TiSiC2 in P3m1, No. 156 was studied in r²SCAN, where its V/N equals 11.7 Å^3/atom.
LiO3 in Imm2, No. 44 was studied in LDA, where its density of states N(E) averaged over approximately E_F ± 0.2 eV equals 0.189 states/eV per atom and its avg. Fermi velocity v_F equals 3.536 10⁵ m/s.
Within rMS-RPBEl, Y3ScO6 in R-3, No. 148 is found to have a calculated widest DOS gap near the Fermi level E_F of 5.109 eV and a calculated occupied-unoccupied gap of 5.109 eV.
A neutral boron vacancy (V_{B}) in BaBiBO4 in P-1, No. 2 (supercell size: 28 atoms) was studied in r²SCAN, where its total spin magnetic moment of the cell equals 1 μB and its maximum site-projected spin moment equals 0.583 μB.
YInAl6N8 in Pm, No. 6 was studied in r²SCAN, where its cell parameter a equals 5.548 Å, its length of lattice vector b equals 3.224 Å and its length of lattice vector c equals 10.61 Å.
Within PBEsol, Co substituting for Cu in Y3Cu4Si4 in C2/m (1 in 12) is found to have a density of states N(E) averaged over approximately E_F ± 0.4 eV of 0.343 states/eV per atom and a degree of spin polarisation around E_F of -2.00 %.
Within HSE06, InAlTe3 in Cc, No. 9 is found to have a smallest interatomic separation of 2.550 Å.
Within optPBE-vdW, SrPdSi3 in I4mm is found to have a density of states N(E) averaged over approximately E_F ± 0.2 eV of 0.335 states/eV per atom.
Within HSE06+D3, SnI2O6F2 in P21, No. 4 is found to have a calculated E_gap of 5.01 eV. In the lab, SnI2O6F2 (P21) shows a band gap of 4.08 eV.
Sc3Sn4Si in P-6 was studied in PET-OMAD-S (machine-learned potential), where its elastic Debye temperature θ_D equals 193.4 K.
Within r²SCAN, HgZn4Te5 in I-4m2 is found to have a m_h* (harmonic average over directions) of 0.201 m_e.
Within r²SCAN, TiNbMo2 in Fm-3m, No. 225 is found to have a density of states N(E) averaged over approximately E_F ± 0.2 eV of 1.137 states/eV per atom and an avg. Fermi velocity v_F of 5.044 10⁵ m/s.
Within PBEsol, the (001) surface of Pb2RuBiO6 in P21/c (4.2 Å film) (remark: not the ground state) is found to have a WF of 4.27 eV.
vacancy-ordered double perovskite Cs2HfBr6 in Fm-3m, No. 225 was studied in rMS-RPBEl (remark: doubtful: it includes the strain energy of another functional's geometry), where its ΔE_f equals -1.69 eV/atom. Measurements on it find a formation enthalpy of -1793 kJ/mol (298 K).
MoCoRhCu in I-4m2, No. 119 was studied in r2SCAN-L, where its density of states N(E) averaged over approximately E_F ± 0.4 eV equals 0.732 states/eV per atom.
Magnesium replacing platinum (Mg_{Pt}) in orthorhombic PtSi (substitution level 1/16) was studied in PBEsol, where its ΔE_sub equals 1.88 eV.
Zn5SSe3Te in R3m, No. 160 was studied in Stillinger-Weber (force field), where its B_0 equals 81 GPa.
Within HSE06, a thin (110)-oriented layer of TiNb (ca. 14 Å thick) is found to have a calculated E_gap of 0.00 eV.
A neutral Ba vacancy (next to 4 Au and 8 Zn) in Ba2AuZn3 in Fmmm (36-atom cell, from the pure elements) was studied in PBEsol, where its E_form equals 2.86 eV.
A neutral Ba vacancy (site 2 of 2) in Ba3Hf2MnO9 in P-3m1 (30-atom cell) was studied in BEEF-vdW, where its total spin magnetic moment of the cell equals 4.007 μB and its maximum site-projected spin moment equals 2.394 μB.
Within PBEsol+DMFT, IrCo3 in P-6m2, No. 187 is found to have a largest paramagnetic-state d-shell local moment at long times of 0.807 μB, a maximum instantaneous local moment of a d shell of 1.643 μB and a QP mass enhancement of 2.056.
Selenium replacing sulfur (Se_{S}) (site 4 of 4) in PbZnS2 in P3m1, No. 156 (substitution level 1/16) was studied in r2SCAN+D3(BJ), where its ΔE_sub equals 0.05 eV.
CoGaGe in F-43m, No. 216 was studied in PBEsol, where its density of states N(E) averaged over approximately E_F ± 0.2 eV equals 0.643 states/eV per atom, its avg. Fermi velocity v_F equals 5.933 10⁵ m/s, its Voigt–Reuss–Hill shear modulus equals 44.94 GPa, its VRH-averaged elastic modulus E equals 121.8 GPa, its C11 equals 190.8 GPa and its C12 equals 114.2 GPa.
Within HSE06, alpha-Ge3N4 is found to have a calculated widest DOS gap near the Fermi level E_F of 3.807 eV and a calculated occupied-unoccupied gap of 3.807 eV.
HfTeH2 in R3m was studied in sX-LDA, where its calculated direct band gap equals 0.971 eV.
Within LDA, aluminum replacing germanium (Al_{Ge}) (next to 2 Ge and 2 Sn) in Sn3Ge5 in P-4m2, No. 115 (substitution level 1/20) is found to have a density of states N(E) averaged over approximately E_F ± 0.4 eV of 0.137 states/eV per atom.
Within HSE06, a neutral chromium vacancy (V_{Cr}) in WCr2BiO8 in Cmmm, No. 65 (24-atom host supercell, chemical potentials taken from the elemental phases) (remark: doubtful: it includes the strain energy of another functional's geometry) is found to have an E_form of 8.67 eV.
Niobium replacing aluminum (Nb_{Al}) (site 3 of 3) in Al4CO4 in Cmc21, No. 36 (doped with 4.17% niobium) was studied in PBEsol+DMFT, where its largest paramagnetic-state d-shell local moment at long times equals 1.769 μB and its maximum instantaneous local moment of a d shell equals 2.134 μB.
A (100)-oriented surface of Li2WO4-IV in C2/c, No. 15 (9.8 Å thick) was studied in LDA, where its calculated E_gap equals 3.67 eV. As measured, bulk Li2WO4 (R-3) has an optical gap of 3.5 eV (indirect allowed Tauc fit, UV-Vis Kubelka-Munk Tauc plot).
Within r²SCAN, Mg3HfCo8 in P3m1, No. 156 is found to have a density of states N(E) averaged over approximately E_F ± 0.4 eV of 0.827 states/eV per atom, a degree of spin polarisation around E_F of -56.76 % and a maximum site-projected spin moment of 1.722 μB.
Within vdW-DF3-opt2, a (010) film of CrRh2 (about 14 Å thick ({10-10} on the underlying hexagonal axes), with Ir for the outermost Rh) is found to have a density of states N(E) averaged over approximately E_F ± 0.2 eV of 1.273 states/eV per atom.
Within PET-OMat-S (machine-learned potential), aluminum replacing lead (Al_{Pb}) in PbTe3 in P4/nmm, No. 129 (substitution level 1/8) is found to have a ΔE_sub of 0.12 eV.